Calculated properties

[MACE-MPA-0 (machine-learned potential)] Ti2Pt3 (space group Cmcm): volume = 15.8 Å³ per atom
[DFT-LDA] Ti2Ge (space group I4/mcm) (remark: doubtful: the average over energy may be far from the value at the Fermi level itself, and can even change the other way): density of states within about 0.4 eV of the Fermi level = 0.658 states/eV per atom
[BEEF-vdW] Co2TeSeS2 (space group P2_1), superlattice period 2 + 2 (remark: doubtful: the cells may be in different spin or electronic states, so their differences needn't come from the stated change): density of states within about 0.4 eV of the Fermi level = 0.774 states/eV per atom
[PET-MAD-S 1.6 (machine-learned potential)] CdPbAs2 (space group I-42d): formation energy = -0.06 eV per atom
[HSE06 hybrid DFT] Zr3GaN (space group Cmcm): computed band gap = 0.00 eV
[MACE-MPA-0 (machine-learned potential)] Zr3Ta3AlIr (space group R32), superlattice period 2 + 2: bulk modulus = 152 GPa
[PET-OMat-S (machine-learned potential)] CoPdPt6Si2Ge2 (space group Pm), 1 + 1 superlattice: shear modulus (Hill average) = 31.52 GPa, Young's modulus (Hill average) = 88.97 GPa, highest zone-centre vibration of the computed cell = 408.8 cm⁻¹, Poisson's ratio (Hill average) = 0.411, longitudinal speed of sound in a polycrystal = 3.844 km/s, transverse speed of sound in a polycrystal = 1.493 km/s
[r2SCAN meta-GGA] SrCaAg2P2 (space group P-3m1): bulk modulus = 65 GPa
[SevenNet-l3i5 (machine-learned potential)] CoPdMnNi (space group R-3m), superlattice period 2 + 2: formation energy = 0.12 eV per atom
[AM05] In2GaAlSb4 (space group Cm): computed band gap = 0.00 eV
[r2SCAN meta-GGA] La4MgAgPb2 (space group P4/mmm), superlattice period 3 + 3: formation energy = -0.50 eV per atom
[r2SCAN meta-GGA] ScInN2 (space group P-421m), 2 + 2 superlattice: median energy of the optical transitions = 6.028 eV
[N12] Ta3Nb3Te2 (space group R32), 1 + 1 superlattice: density of states within about 0.4 eV of the Fermi level = 0.518 states/eV per atom
[PBEsol+SOC] Fe2RuRhPt2 (space group P4mm), superlattice period 1 + 1 (remark: not the ground state): density of states within about 0.4 eV of the Fermi level = 1.166 states/eV per atom, largest spin moment on one atom = 2.630 μB, largest orbital moment on one atom, in size = 0.062 μB
[r2SCAN meta-GGA] Rb2Pb2AsBi (space group P3m1): electron effective mass = 0.29 electron masses
[PET-OMat-S (machine-learned potential)] Au2Zn3Cu3 (space group Pmmn), superlattice period 2 + 2: shear modulus (Hill average) = 29.33 GPa, Young's modulus (Hill average) = 81.16 GPa, Poisson's ratio (Hill average) = 0.384, longitudinal speed of sound in a polycrystal = 3.713 km/s, transverse speed of sound in a polycrystal = 1.613 km/s, elastic Debye temperature = 223.1 K
[r2SCAN meta-GGA] CoTeS (space group Pmn2_1): volume = 18.3 Å³ per atom
[SOGGA] GdCuSi (space group P63/mmc): density of states within about 0.4 eV of the Fermi level = 0.447 states/eV per atom, spin polarisation near the Fermi level = 15.77 %, largest spin moment on one atom = 6.823 μB
[DFT-LDA] SnPbBiSbO4Cl2 (space group Amm2), superlattice period 1 + 1: computed band gap = 1.97 eV
[r2SCAN meta-GGA] Zr3Sn (space group P6_3/mmc): lattice constant a = 6.314 Å, lattice constant c = 5.174 Å, density = 7.296 g/cm³, mean distance to the nearest neighbour = 3.138 Å, mean distance from Sn to its 12 nearest neighbours = 3.157 Å
[r2SCAN meta-GGA] Ag5Pd5Sn2 (space group Pmmm), superlattice period 1 + 1: density = 10.77 g/cm³, mean distance to the nearest neighbour = 2.805 Å, lattice constant a = 4.076 Å, lattice constant b = 4.152 Å, lattice constant c = 11.92 Å, mean distance from Pd to its 12 nearest neighbours = 2.876 Å
[r2SCAN meta-GGA] MnCo2Sn (space group P4/mmm): volume = 13.3 Å³ per atom; vs lab value: MnCo2Sn (Fm-3m): volume 13.57 Å³/atom (diffraction)
[WC] Ta2VFe (space group P4/mmm): magnetic moment = 0.06 μB per atom
[HSE06 hybrid DFT] HfZrN2 (space group P6_3/mmc): density of states within about 0.4 eV of the Fermi level = 0.070 states/eV per atom